First-principles data

We ran PET-MAD-S 1.6 (machine-learned potential) on hexagonal Al1 In1 O3 [P63/mmc, hexagonal] (under biaxial strain of +0.5% in the (0001) plane) and found that its atomic volume is 10.9 Å^3/atom.
When orthorhombic Br2 H1 Mg1 Rb1 [Pmmm, orthorhombic] is calculated with PBEsol, the formation energy is -1.25 eV/atom.
We ran PET-OMat-S+D3(BJ) (machine-learned potential) on monoclinic Hf1 S1 Se1 [C2/m, monoclinic] (+3.6% shear, axes [010] and [100]) and found that its lowest ω_opt(Γ) (< 0 if imaginary) is 54.16 cm-1.
When HfNb2C3 [C2/m] (C2/m order with 39% unlike pairs) is calculated with PET-OMAD-S (machine-learned potential), the relative energy vs. the C2/m ordering with 44% heteroatomic pairs is 4.534 meV/atom.
When cubic Se3 W1 [Pm-3m, cubic] is calculated with r2SCAN (remark: without LO-TO splitting), the highest-frequency Γ mode without LO–TO splitting is 229 cm-1.
When GaP [P63/mmc] is calculated with r2SCAN (remark: doubtful: it includes the strain energy of another functional's geometry), the total energy per atom referenced to the zinc-blende (B3) structure is 504.3 meV/atom.
We ran GLLB-SC on monoclinic Pt1 S4 Sn1 [C2/m, monoclinic] and found that its harmonic mean of the directional hole effective masses is 0.636 m_e.
When monoclinic Cr1 P1 S4 [C2/m, monoclinic] ((110)-layered antiferromagnetic order) is calculated with r2SCAN, the magnetic moment is 0.00 μB per atom.
We ran rVV10 on trigonal Ge2 S5 Sb1 Sc1 [P3m1, trigonal] (remark: doubtful) and found that its electron effective mass is 0.74 m_e.
We ran r2SCAN on tetragonal La2 O2 Te1 [I4/mmm, tetragonal] (using the Gd2O2Te cell parameters) and found that its computed band gap is 2.41 eV.
We ran PBE on stishovite (SiO2) [P42/mnm, tetragonal] and found that its atomic volume is 8.1 Å^3/atom. In the lab, it shows a volume of 7.77 Å³/atom (300 K, diffraction).
When rhombohedral Be1 Cd2 Hg2 Te5 [R3m, rhombohedral] is calculated with PET-OMAD-S (machine-learned potential), the G_H is 13.85 GPa, the Young's modulus E in the Hill approximation is 37.49 GPa, the elastic stiffness c11 is 60.31 GPa, the elastic stiffness c12 is 31.55 GPa, the elastic stiffness c13 is 31.18 GPa and the elastic stiffness c33 is 79.31 GPa.
We ran LDA on rhombohedral Ga2 Se1 Te2 [R-3m, rhombohedral] and found that its density of states within about 0.2 eV of the Fermi energy is 0.446 states/eV per atom.
When rhombohedral C1 N4 Nb5 [R-3m, rhombohedral] is calculated with PBE, the density of states within about 0.2 eV of the Fermi energy is 0.485 states/eV per atom.
When tetragonal O6 Pb2 Sn1 Ti1 [I4/m, tetragonal] (under biaxial strain of +1% in the (100) plane) is calculated with PBE, the c lattice constant is 8.246 Å, the density is 8.407 g cm⁻³, the average nearest-neighbor distance is 2.133 Å, the minimum first-shell coordination distance d_min of Sn is 2.087 Å, the longest center-to-vertex distance in the Sn coordination polyhedron is 2.112 Å and the (100) out-of-plane strain is -0.859 %.
When monoclinic Hf2 Si10 W3 [C2/m, monoclinic] is calculated with PET-OMat-S (machine-learned potential), the bulk modulus B is 172 GPa.
When BaAgBi [P63/mmc] (at 1 GPa) is calculated with r2SCAN, the relative volume variation is -2.596 %.
When hexagonal Au1 Hg1 Ni6 [P-6m2, hexagonal] is calculated with PBEsol, the length of lattice vector a is 5.200 Å, the c lattice constant is 4.216 Å, the density is 12.61 g cm⁻³, the average nearest-neighbor distance is 2.496 Å, the minimum first-shell coordination distance d_min of Ni is 2.431 Å and the longest center-to-vertex distance in the Ni coordination polyhedron is 2.769 Å.
We ran GW (G0W0@PBE) on O1 Zn1 and found that its computed lowest direct band-gap energy E_dir is 1.692 eV. As measured, O1 Zn1 (P63mc) has a band gap of 3.37 eV (wurtzite).
We ran PBEsol on orthorhombic Al2 Ga1 Sb3 [Imm2, orthorhombic] (uniaxial strain ∥ [010]: +0.75%) (remark: doubtful) and found that its average high-frequency dielectric constant is 14.07 and its n_avg (long-wavelength limit, mean over directions) is 3.751.
When cubic ordered Mg0.75Zn0.25O [P-43m, cubic] (under biaxial strain of -1% in the (001) plane) is calculated with HSE06@PBE, the computed band gap is 4.32 eV.
When monoclinic Au1 O8 Sb1 W2 [P2, monoclinic] is calculated with LDA, the formation energy is -1.98 eV/atom.
We ran TPSS on cubic SrRuO3 (remark: doubtful) and found that its magnetic moment is 0.37 μB per atom. In the lab, SrRuO3 (orthorhombic) shows a saturation moment per atom of 0.28 μB (low temperature).
When orthorhombic Au1 Br4 Ga1 [Cmmm, orthorhombic] is calculated with LDA, the density of states within about 0.2 eV of the Fermi energy is 0.206 states/eV per atom.
When fluorite-type PtGa2 [Fm-3m, cubic] (under biaxial strain of +0.8% in the (001) plane) is calculated with LDA, the density of states within about 0.2 eV of the Fermi energy is 0.380 states/eV per atom, the average Fermi velocity is 10.56 10⁵ m/s, the strain-induced change in total energy is 0.517 meV/atom and the average in-plane stress (tensile positive) is 0.761 GPa.
When HfZr2N3 [Immm] is calculated with PBEsol, the length of lattice vector a is 3.205 Å, the lattice constant b is 4.530 Å, the c lattice constant is 9.627 Å, the density is 9.575 g cm⁻³ and the average nearest-neighbor distance is 2.248 Å.
When LaCrO3 [R-3c] (-0.75% uniaxial strain along [0001]) is calculated with PBEsol, the mean transverse normal strain is 0.221 %.
When Pb2ZrSnO6 [P4/mmm] (at 8 GPa) is calculated with r2SCAN, the length of lattice vector a is 4.075 Å, the c lattice constant is 8.085 Å, the density is 8.909 g cm⁻³ and the average nearest-neighbor distance is 2.186 Å.
We ran PBE on monoclinic Al2 Ga3 Ni2 Pd11 [C2/m, monoclinic] and found that its length of lattice vector a is 24.24 Å, its lattice constant b is 4.010 Å, its c lattice constant is 5.497 Å and its ∠(a, c) of the conventional cell is 102.1 deg.
When AuSbS2 [C2/m] is calculated with RPBE+D3 (remark: doubtful), the average Fermi velocity is 7.899 10⁵ m/s.
We ran PET-OMat-S (machine-learned potential) on orthorhombic Cr1 Ge2 Lu1 [Cmcm, orthorhombic] (remark: without LO-TO splitting) and found that its highest-frequency Γ mode without LO–TO splitting is 334 cm-1.
When tetragonal Hf1 O6 Pb1 Ru2 [P4/mmm, tetragonal] is calculated with MACE-MPA-0 (machine-learned potential), the elastic stiffness c11 is 292.5 GPa, the elastic stiffness c12 is 112.4 GPa, the elastic stiffness c13 is 158.2 GPa, the elastic stiffness c33 is 290.1 GPa and the elastic stiffness c44 is -6.87 GPa.